Computed values

SevenNet-0+D3(BJ) (machine-learned potential) gives N₂OTi₂ (Cmc2₁) a formation energy of -1.8 eV/atom.

GGA-PBEsol predicts that Hg₂Sn (Fm3̄m) (remark: without LO-TO splitting) has a highest optical phonon frequency at Γ of 90 1/cm.

DFT-LDA gives L10 MnPd a near-Fermi-level density of states (DOS, window half-width ≈ 0.4 eV) of 0.556 states/eV per atom and a largest single-site spin moment (m_max) of 3.549 μ_B. In the lab, MnPd (CuAuI type, P4/mmm) shows an ordered moment of 4.4 μB (for Mn, 298 K, neutron diffraction).

GGA-PBE gives CsCu₂I₃ (Cmcm) an electron effective mass of 0.27 m_0.

rigid-ion Morse (force field) predicts that baddeleyite (zirconia) (-0.75% uniaxial strain along [010]) has an atomic volume of 12 Å³/atom. When unstrained ZrO2 (P21/c) is measured, the volume is 11.74 Å³/atom (diffraction).

r2SCAN+rVV10 gives PtS₂Se₂Zr (Pm) (remark: doubtful: it includes the strain energy of another functional's geometry) a formation energy of -1.0 eV/atom.

LAK gives CaO₆PbTi₂ (Pmm2) a calculated min. direct gap of 3.530 eV.

r²SCAN gives GaIn₅N₆ (P6̄m2) a density of 7.039 g/cm^3, a nearest-neighbor distance averaged over all atoms of 2.140 angstrom, a cell parameter a of 3.706 angstrom, a c-axis length of 14.43 angstrom and a ⟨d⟩ from the In site to its 5 NNs of 2.261 angstrom.

HSE06@PBE predicts that vacancy-ordered double perovskite cesium hexachlorostannate (at 0.5 GPa) has a calculated Eg of 4.0 eV. In the lab, Cs2SnCl6 (vacancy-ordered double perovskite, Fm-3m) at ambient pressure shows a band gap of 3.9 eV.

GGA-PBE gives B₂FeNi (Amm2) a magnetization M of 0.3 μB per atom.

WC predicts that bcc sodium has a near-Fermi-level density of states (DOS, window half-width ≈ 0.2 eV) of 0.466 states/eV per atom, a mean Fermi speed of 10.61 10⁵ m/s, an orientationally averaged unscreened plasma frequency of 5.946 eV and a directionally averaged resistivity–mean free path product of 14.25 10⁻¹⁶ Ω m². Experiment gives Na (Im-3m) a plasma energy of 5.71 eV (bcc, optical).

PBE+U predicts that FeGe₂Na₂O₆ (Fdd2) has a largest single-site spin moment (m_max) of 3.710 μ_B.

r2SCAN+D3(BJ) gives MoS₄Ta (P6̄m2) an atomic volume of 19 Å³/atom.

vdW-DF2 gives pyrochlore lutetium titanate (remark: doubtful) a direction-averaged hole mass mh (harmonic mean) of 1.187 m_0.

DFT-LDA predicts that LaN (lanthanum nitride) (Fm3̄m) (on the lattice of TmN) has a calculated Eg of 0.0 eV.

GGA-PBEsol predicts that B2 RuHf (Pm-3m) has an elastic stiffness constant C44 of 85.85 GPa, a Poisson's ratio (Voigt–Reuss–Hill average) of 0.292, a longitudinal sound velocity vl (polycrystalline) of 5.011 km s⁻¹, a polycrystalline transverse sound velocity of 2.717 km s⁻¹ and a θD^el of 354.2 K.

HSE03 gives BiCuF₄ (R3̄m) (at 10 GPa) a calculated min. direct gap of 2.441 eV.

GGA-PBEsol gives ClMn₂P (P3m1) (spins ferromagnetic) a formation energy of -0.1 eV/atom.

DFT-LDA gives ZnGaAlSe4 (I-4) a minimum optical phonon frequency ω_min at the Γ point (imaginary modes negative) of 82.04 1/cm.

DFT-LDA gives ferruccite (sodium tetrafluoroborate) (Cmcm) (+1% biaxial strain in the (001) plane) an atomic volume of 11 Å³/atom. As measured, unstrained NaBF4 (Cmcm) has a volume of 12.11 Å³/atom (diffraction).

DFT-LDA predicts that NbO₈Ta₂Ti (Cmmm) has a calculated Eg of 0.0 eV.

PET-OMat-S (machine-learned potential) predicts that an isolated sheet of InSe (indium monoselenide) (remark: without LO-TO splitting) has a highest optical phonon frequency at Γ of 214 1/cm.

GGA-PBEsol gives Ag₃Ni₃Sn₂ (Pm) (+2.4% biaxial strain in the (001) plane) a near-Fermi-level density of states (DOS, window half-width ≈ 0.2 eV) of 0.493 states/eV per atom.

revPBE gives LaScAl2N4 (R-3m) (remark: doubtful) a near-Fermi-level density of states (DOS, window half-width ≈ 0.2 eV) of 0.085 states/eV per atom.

GGA-PBE gives CdMgO₆Zn₄ (Cm) (-0.8% uniaxial strain along [010]) an atomic volume of 13 Å³/atom.

PET-OMAD-S (machine-learned potential) predicts that w-indium nitride has an atomic volume of 16 Å³/atom. Measurements on InN (P63mc) find a volume of 15.39 Å³/atom (diffraction).

HSE06@PBE gives Mg5CdO6 (C2/m) (-0.75% biaxial strain in the (001) plane) a calculated Eg of 4.6 eV.

r2SCAN+D3(BJ) gives Bi₂In₄SeTe₈ (Cm) (remark: doubtful: the gap is so narrow that the bands may be inverted) an electron effective mass of 0.19 m_0.

BLYP gives InNi₆Sn (P4/mmm) a spin polarization near the Fermi level of -42.26 % and a largest single-site spin moment (m_max) of 0.173 μ_B.

GGA-PBEsol gives AlInPSb (Pmm2) a distance from P to its farthest first-shell neighbor of 2.580 angstrom.

PET-OMAD-S (machine-learned potential) gives HfZr3O8 (I-42m) (-1.6% biaxial strain in the (110) plane) a strain energy of 5.324 meV/atom and a direction-averaged in-plane stress σip (positive for tension) of -5.012 GPa.

rigid-ion Morse (force field) predicts that Ba2ZrTiO6 (P4/mmm) (+2% biaxial strain in the (001) plane) has a strain energy of 10.72 meV/atom and a direction-averaged in-plane stress σip (positive for tension) of 5.979 GPa.